Computed values

MACE-MPA-0+D3(BJ) (machine-learned potential) run on NiSiTi (F-43m) finished: arithmetic mean of the Voigt and Reuss shear moduli = 75.45 GPa, Young's modulus E in the Hill approximation = 195.6 GPa, C11 = 243.0 GPa, C12 = 118.3 GPa, C44 = 85.71 GPa, VRH Poisson's ratio = 0.296
DFT (PBEsol) run on AuFeTe2 (Cm), +4.5% uniaxial strain along [100] finished: distance from iron to the furthest atom in its first coordination sphere = 2.558 Å, mean lateral strain ε_lat = -1.903 %
DFT (PBEsol) run on Cl3Na2 (R-3c) finished: volume per atom = 23.7 Å³/atom
PET-OMat-S (machine-learned potential) run on C5Hf2Ti4 (R-3m) finished: formation energy per atom = -0.70 eV atom⁻¹
PBE+D3(BJ) run on trigonal Te (P3221), +3.6% uniaxial strain along [0001] finished: mean lateral strain ε_lat = -1.641 %
DFT (PBEsol) run on GaAlO3 (Cm) finished: volume per atom = 10.0 Å³/atom
r2SCAN meta-GGA run on CoNb2O7Rb (P2/c) finished: total magnetic moment per atom = 0.00 μB per atom
DFT-LDA run on SSeZr (P3m1) (remark: doubtful: the gap is so narrow that the bands may be inverted) finished: reciprocal of the direction-averaged inverse hole effective mass = 0.349 m0
DFT (PBEsol) run on Ni2AuIn2 (P3m1) finished: theoretical bandgap energy = 0.00 eV
r2SCAN meta-GGA run on O3PbV (P4mm), +0.75% (001) biaxial strain finished: theoretical bandgap energy = 1.06 eV
TPSS run on rutile MgF2 (P42/mnm), started as rutile finished: volume per atom = 11.1 Å³/atom [experiment: volume 10.88 Å³/atom (diffraction)]
r2SCAN meta-GGA run on CdTe finished: theoretical bandgap energy = 1.18 eV [experiment: band gap 1.44 eV (β, 300 K)]
MACE-MPA-0+D3(BJ) (machine-learned potential) run on AlIn2O6Sc (R3) finished: C44 = 77.97 GPa
DFT (PBEsol) run on NbO4Ta (Cmmm) finished: a-axis length = 6.972 Å, unit-cell edge length b = 6.979 Å, cell parameter along the c axis = 2.880 Å, volumetric mass density = 8.008 g/cc, mean distance to the closest neighbouring atom = 2.013 Å, shortest O–neighbor distance in the first coordination shell = 1.998 Å
r2SCAN meta-GGA run on B2 BrCs finished: m.p. = 735.9 K [experiment: melting point 636 °C (approximate)]
WC run on GaInSe2, 2D slab finished: theoretical bandgap energy = 1.32 eV
DFT (PBEsol) run on GeO2 (Ima2) finished: volume per atom = 19.2 Å³/atom [experiment: GeO2 (P42/mnm): volume 9.20 Å³/atom (diffraction)]
r2SCAN meta-GGA run on In2N5Sc3 (I4/mmm), uniaxially strained by +0.75% along [001] finished: CBM effective mass = 0.35 m0
PET-OMat-S (machine-learned potential) run on Co2IrTa (P4/mmm) (remark: without LO-TO splitting) finished: ω_max(Γ) = 235 cm^-1
DFT (PBEsol) run on CuLi2Sb (Fm-3m), in the NaLi2Sb lattice finished: total magnetic moment per atom = 0.00 μB per atom
SevenNet-0 (machine-learned potential) run on GaIn3N4 (P3m1) (remark: without LO-TO splitting) finished: ω_max(Γ) = 581 cm^-1
r2SCAN meta-GGA run on PbGeSTe (R3m) finished: theoretical bandgap energy = 0.89 eV
PBE+D3(BJ) run on LuOI (P4/nmm), +1% biaxial strain in the (001) plane finished: a-axis length = 3.894 Å, cell parameter along the c axis = 9.012 Å, volumetric mass density = 7.727 g/cc, mean distance to the closest neighbouring atom = 2.589 Å, shortest I–neighbor distance in the first coordination shell = 3.329 Å, distance from iodine to the furthest atom in its first coordination sphere = 4.175 Å [experiment: unstrained LuOI (P4/nmm): a = 3.858, c = 9.189 Å]
DFT-LDA run on Nb2O5 (Pmm2), -1% (010) biaxial strain finished: CBM effective mass = 0.52 m0 [experiment: unstrained Nb2O5 (phase not stated): electron mass 3 m_e (density-of-states)]